PBE+D3(BJ) predicts that S2Ti [No. 205] has a volume per atom of 17.4 Å3/atom. Experimentally, S2Ti (C2/m) has a volume of 39.12 Å³/atom (diffraction). AM05 predicts that Ag2CuAl [I-4m2] has a ΔH_f of -0.08 eV atom⁻¹.